Simulation summary

When RbLi2Bi3Se3S3 [C2/m] is calculated with HSE06, the calculated least direct gap is 2.18 eV and the calculated band gap with spin-orbit coupling is 1.25 eV.
When Zr2SiO6 [I41/a, No. 88] is calculated with HSE06, the calculated least direct gap is 5.70 eV and the calculated band gap with spin-orbit coupling is 5.62 eV.
We ran r²SCANh on Cu4TiTe4 [I-42m, No. 121] and found that its calculated least direct gap is 1.84 eV, its calculated band gap with spin-orbit coupling is 1.49 eV and its density is 6.29 g/cm³.
We ran HSE06 on TlAsS3 [Immm] and found that its calculated least direct gap is 2.01 eV.
When thallium gallium telluride (TlGaTe2) [I4/mcm, No. 140] is calculated with HSE06, the calculated least direct gap is 0.92 eV.
We ran HSE06 on AuAlI4 [I-4] and found that its calculated least direct gap is 3.54 eV, its calculated band gap with spin-orbit coupling is 3.23 eV, its density is 4.81 g/cm³ and its energy above competing phases is 12 meV/atom.
When Li4NiSn4O12 [Pc, No. 7] is calculated with HSE06, the calculated least direct gap is 2.92 eV.
We ran HSE06 on La2N3 [I-43d, No. 220] and found that its calculated least direct gap is 1.00 eV.
We ran r²SCANh on KGe2N3 [Cmc21, No. 36] and found that its calculated least direct gap is 3.16 eV, its calculated band gap with spin-orbit coupling is 3.16 eV, its density is 4.84 g/cm³ and its energy above competing phases is -74 meV/atom.
We ran HSE06 on NbO(AsO4) [P4/n] and found that its calculated least direct gap is 5.03 eV and its calculated band gap with spin-orbit coupling is 4.80 eV.
We ran HSE06 on NaSr2Ta5O10 [P21/m, No. 11] and found that its calculated least direct gap is 2.20 eV.
We ran HSE06 on ThPI [R-3m, No. 166] and found that its calculated least direct gap is 1.79 eV.
We ran r²SCAN+rVV10 on AlP6N11 [C2/m, No. 12] and found that its calculated least direct gap is 2.91 eV.
When LaAcO2Te [Cmcm] is calculated with HSE06, the calculated least direct gap is 3.07 eV and the density is 7.45 g/cm³.
We ran HSEsol on KLiS [P4/nmm, No. 129] and found that its calculated least direct gap is 4.23 eV, its density is 2.07 g/cm³ and its energy above competing phases is -41 meV/atom.
We ran HSE06 on Cs3Li2GeAsP2 [C2/m] and found that its calculated least direct gap is 1.74 eV and its calculated band gap with spin-orbit coupling is 1.69 eV.
We ran HSE06 on Sr3Cu4Tc2O5S4 [C2/m, No. 12] and found that its calculated least direct gap is 0.73 eV.
When KNaBi2Ti2O8 [P21, No. 4] is calculated with HSE06, the calculated least direct gap is 4.09 eV.
We ran HSE06 on PdHfF8 [C2/c, No. 15] and found that its calculated least direct gap is 3.71 eV and its calculated band gap with spin-orbit coupling is 3.64 eV.
When KSiAsTe [Pca21, No. 29] is calculated with HSE06, the calculated least direct gap is 2.40 eV and the calculated band gap with spin-orbit coupling is 1.87 eV.
When Li3TlGa2O6 [Cmc21, No. 36] is calculated with HSE06, the calculated least direct gap is 2.24 eV and the calculated band gap with spin-orbit coupling is 2.24 eV.
We ran HSE06 on K3B6O10Br [R3m, No. 160] and found that its calculated least direct gap is 6.65 eV and its calculated band gap with spin-orbit coupling is 6.52 eV.
When MgS5Br4 [P1, No. 1] is calculated with HSE06, the calculated least direct gap is 2.90 eV.
We ran HSE06 on MgGa2GeN4 [I-42m, No. 121] and found that its calculated least direct gap is 3.43 eV.
We ran r²SCANh on Ag3VS4 [I-42m, No. 121] and found that its calculated least direct gap is 1.55 eV, its calculated band gap with spin-orbit coupling is 1.03 eV, its density is 4.69 g/cm³ and its energy above competing phases is 18 meV/atom.
Measurements on InSe (P63/mmc) find a band gap of 1.28 eV and a band gap of 1.34 eV (as the energy of the lowest free exciton, at 17 K, by optical absorption, on a single crystal). We ran HSE06 on beta-indium monoselenide and found that its calculated least direct gap is 1.20 eV and its calculated band gap with spin-orbit coupling is 1.17 eV.
We ran HSE06 on Ti5Re2O14 [P21/c] and found that its calculated least direct gap is 1.63 eV.
As measured, Sn0.1Ge0.9 (alloy, Fd-3m) has a smallest direct gap of 0.53 eV (film, 59 nm, 82 K, photovoltage spectroscopy). When ordered Sn0.1Ge0.9 [P-1, No. 2] is calculated with HSE06, the calculated least direct gap is 0.48 eV and the calculated band gap with spin-orbit coupling is 0.37 eV.
We ran HSE06 on lead nickelate (PbNiO3) [Pnma, No. 62] and found that its calculated least direct gap is 0.56 eV, its density is 9.28 g/cm³ and its energy above competing phases is 34 meV/atom.
We ran HSE06 on B3S4Cl [Cmc21, No. 36] and found that its calculated least direct gap is 3.72 eV.
We ran HSE06 on Bi4Ti3O12 [I-43d] and found that its calculated least direct gap is 5.16 eV.
When Ac2Si2S7 [P-1, No. 2] is calculated with HSE06, the calculated least direct gap is 3.48 eV and the calculated band gap with spin-orbit coupling is 3.43 eV.